Simulation summary

| crystal | space group | case | theory | V/N [Å3/atom] | expt. |
|---|---|---|---|---|---|
| α-alumina | - | external pressure of 10 GPa | DFT (PBEsol) | 8 | Al2O3 (R-3c) at ambient pressure: volume 8.50 Å³/atom (diffraction) |
| In2Al2GaP5 | C2, monoclinic | - | DFT (PBEsol) | 22 | - |
| Pt4GeSi3 | Pm | -1.2% biaxial strain in the (100) plane | DFT (PBE) | 16 | - |
| Ba2AuSbS4 | Pmmm, orthorhombic | - | r2SCAN+D3(BJ) | 28 | - |